According to r²SCAN+rVV10, SrCoAl6 in P4/mmm has a calculated bandgap energy of 0.00 eV.
At the r²SCAN+D3(BJ) level, tetragonal AuCl<sub>2</sub>Li in I-42d, tetragonal (lattice fixed to that of LiAgCl<sub>2</sub>) shows a frequency of the lowest Γ-point optical mode (negative values denote imaginary frequencies) of -80.87 cm^-1, an average high-frequency dielectric constant of 3.587 and a static refractive index n(0) averaged over directions of 1.894.
According to PBEsol, B7NP6 in I-4m2 has a direction-averaged hole mass m<sub>h</sub> (harmonic mean) of 0.315 m0.
According to HSE06+D3(BJ), 2H-S<sub>2</sub>W in P6<sub>3</sub>/mmc, hexagonal ((0001) in-plane biaxial strain of +1%) has a calculated bandgap energy of 1.42 eV. In the lab, unstrained S2W (P63/mmc) shows a band gap of 1.4 eV (indirect, bulk).
At the PBEsol level, tetragonal GaLi<sub>2</sub>Rh in P4/mmm, tetragonal shows an E<sub>f</sub> of -0.39 eV atom⁻¹.
According to r²SCAN+D3(BJ), triclinic PdPtS<sub>8</sub>Sn<sub>2</sub> in P-1, triclinic (ε<sub>biax</sub> = +3.6% in the (100) plane, all other strains zero) has a mean nearest-neighbor separation of 2.448 Å, a minimum distance from S to its nearest neighbors of 2.408 Å and a distance from sulfur to the furthest atom in its first coordination sphere of 2.604 Å.
According to PBEsol, Ba2ScSbO6 in Fm-3m has an average high-frequency dielectric constant of 4.610, a static refractive index n(0) averaged over directions of 2.147 and a birefringence (n<sub>e</sub> − n<sub>o</sub>) of 0.000.
According to r²SCAN, rhombohedral Cs<sub>2</sub>K<sub>2</sub>P<sub>2</sub>Zn in R-3m, rhombohedral (ε<sub>biax</sub> = +1.5% in the (11-20) plane, all other strains zero) has a calculated bandgap energy of 1.22 eV.
According to r²SCAN, InGaAs2 in P3m1 has a density of 5.423 g/cm³, a mean nearest-neighbor separation of 2.518 Å, a unit cell dimension a of 4.163 Å, a unit-cell edge length c of 20.46 Å and an avg. NN distance at the As site (4 neighbors) of 2.554 Å.
According to mBEEF, tetragonal Nb<sub>2</sub>RuTi<sub>2</sub> in I4/mmm, tetragonal has a mean density of states in a window of roughly ±0.2 eV centred on E<sub>F</sub> of 0.987 states/eV per atom.
At the SCAN+rVV10 level, trigonal ordered MoS<sub>0.5</sub>SeTe<sub>0.5</sub> in P3m1, trigonal shows a V/N of 20.7 Å³ per atom.
According to PBEsol, AgCo7 in P4/mmm has a B<sub>0</sub> of 209 GPa.
At the r²SCAN level, hexagonal Ag<sub>3</sub>SrZn<sub>2</sub> in P6/mmm, hexagonal shows a resistivity ρ at 300 K of 9.6 μΩ·cm.
At the LDA level, orthorhombic ordered Hf<sub>0.5</sub>Ti<sub>0.5</sub>WO<sub>4</sub> in Cmmm, orthorhombic (lattice fixed to that of HfZr<sub>2</sub>TiO<sub>8</sub>) shows a mean density of states in a window of roughly ±0.4 eV centred on E<sub>F</sub> of 0.502 states/eV per atom.
According to r²SCAN, tetragonal Cu<sub>2</sub>MgSc<sub>3</sub> in P4/mmm, tetragonal has a V/N of 19.2 Å³ per atom.
According to HSE12s+SOC, trigonal As<sub>2</sub>Hg<sub>3</sub>P<sub>3</sub>Sb in P31m, trigonal has a calculated bandgap energy of 0.43 eV.
According to PET-MAD-S 1.6 (machine-learned potential), tetragonal SbTiZr in P4/nmm, tetragonal has a polycrystalline shear modulus in the Voigt-Reuss-Hill approximation of 25.72 GPa, a Young's modulus (Voigt–Reuss–Hill average) of 71.29 GPa, a c<sub>11</sub> of 113.4 GPa, a c<sub>12</sub> of 103.2 GPa, a c<sub>13</sub> of 83.35 GPa and a c<sub>33</sub> of 181.5 GPa.
At the PBEsol level, tetragonal Al<sub>2</sub>AuCaGa in I4mm, tetragonal shows a mean density of states in a window of roughly ±0.2 eV centred on E<sub>F</sub> of 0.327 states/eV per atom, a polarization-averaged intraband plasma energy of 5.468 eV, a bare in-plane plasma frequency ω<sub>p</sub>,ab of 5.379 eV, a bare c-axis plasma frequency ω<sub>p</sub>,c of 5.643 eV, a ρ<sub>0λ</sub> averaged over transport directions of 14.08 10⁻¹⁶ Ω m² and a bulk resistivity × MFP, basal plane of 14.54 10⁻¹⁶ Ω m².
According to AK13, monoclinic O<sub>6</sub>SSb<sub>2</sub> in C2/c, monoclinic has a direction-averaged hole mass m<sub>h</sub> (harmonic mean) of 1.350 m0.
According to r²SCAN, hexagonal NZr in P-62m, hexagonal has a density of 6.625 g/cm³, a mean nearest-neighbor separation of 2.218 Å, a unit cell dimension a of 5.474 Å, a unit-cell edge length c of 3.050 Å and an avg. NN distance at the N site (5 neighbors) of 2.248 Å. As measured, NZr (fcc, Fm-3m) has a density of 7.32 g/cm³.
At the TPSS level, orthorhombic ordered Cd<sub>0.5</sub>Hg<sub>0.5</sub>S<sub>0.5</sub>Te<sub>0.5</sub> in Pmm2, orthorhombic shows an E<sub>f</sub> of -0.28 eV atom⁻¹.
At the MACE-MPA-0 (machine-learned potential) level, orthorhombic BaCa<sub>2</sub>O<sub>3</sub> in Immm, orthorhombic shows a frequency of the lowest Γ-point optical mode (negative values denote imaginary frequencies) of -94.71 cm^-1.
At the PBEsol level, rhombohedral Ag<sub>2</sub>HfO<sub>6</sub>W in R-3, rhombohedral shows a c<sub>13</sub> of 148.9 GPa, a c<sub>33</sub> of 251.9 GPa, a c<sub>44</sub> of 71.53 GPa, a Voigt-Reuss-Hill Poisson ratio ν<sub>VRH</sub> of 0.341, an aggregate compressional wave velocity V<sub>P</sub> of 5.460 km/s and a S-wave velocity of the polycrystalline material of 2.684 km/s.
At the r²SCAN level, rhombohedral ordered PbS<sub>0.25</sub>Se<sub>0.75</sub> in R3m, rhombohedral shows a density of 6.135 g/cm³, a mean nearest-neighbor separation of 2.810 Å, a unit cell dimension a of 4.128 Å, a unit-cell edge length c of 60.41 Å and an avg. NN distance at the Pb site (4 neighbors) of 2.994 Å.
According to PBEsol, rhombohedral Al<sub>5</sub>As<sub>5</sub>Bi<sub>2</sub>In<sub>2</sub> in R3m, rhombohedral has a V/N of 26.8 Å³ per atom.
At the r²SCAN level, tetragonal CuN<sub>2</sub>Ta in P4/mmm, tetragonal shows a mean density of states in a window of roughly ±0.2 eV centred on E<sub>F</sub> of 0.383 states/eV per atom, an average band velocity magnitude at E<sub>F</sub> of 5.820 10⁵ m/s, a polarization-averaged intraband plasma energy of 6.550 eV, a bare in-plane plasma frequency ω<sub>p</sub>,ab of 6.785 eV, a bare c-axis plasma frequency ω<sub>p</sub>,c of 6.051 eV and a ρ<sub>0λ</sub> averaged over transport directions of 8.193 10⁻¹⁶ Ω m².
According to r²SCANh+SOC, monoclinic O<sub>3</sub>PbSn in C2/m, monoclinic has a calculated E<sub>g</sub>^dir of 3.075 eV. Experimentally, O3PbSn (Fd-3m) has a band gap of 2.8 eV (powder, UV-vis diffuse reflectance).
According to LAK, cubic AtCu in F-43m, cubic has a V/N of 32.5 Å³ per atom.
According to vdW-DF-cx, Y6Zn4InGa in C2/m (remark: doubtful: it includes the strain energy of another functional's geometry) has an E<sub>f</sub> of -0.48 eV atom⁻¹.
At the HSE06 level, rhombohedral BeS<sub>4</sub>TeZn<sub>4</sub> in R3m, rhombohedral (uniaxial strain ε = -1.2% along [11-20]) shows a unit cell dimension a of 3.864 Å, a unit-cell edge length c of 47.68 Å, a density of 4.290 g/cm³, a mean nearest-neighbor separation of 2.303 Å, a minimum distance from Be to its nearest neighbors of 2.080 Å and a distance from beryllium to the furthest atom in its first coordination sphere of 2.329 Å.
At the LDA level, orthorhombic Li<sub>3</sub>O<sub>4</sub>Rh in Cmmm, orthorhombic shows a net magnetization of 0.00 μ_B/atom.
At the HSE03 level, tetragonal CoPt<sub>8</sub> in I4/mmm, tetragonal ((001) in-plane biaxial strain of +0.75%) shows a calculated bandgap energy of 0.00 eV.